According to r2SCAN meta-GGA, zircon-type YAsO4 [I41/amd] has a volume of 13.1 Å³ per atom. Measurements on it find a volume of 12.40 Å³/atom (diffraction).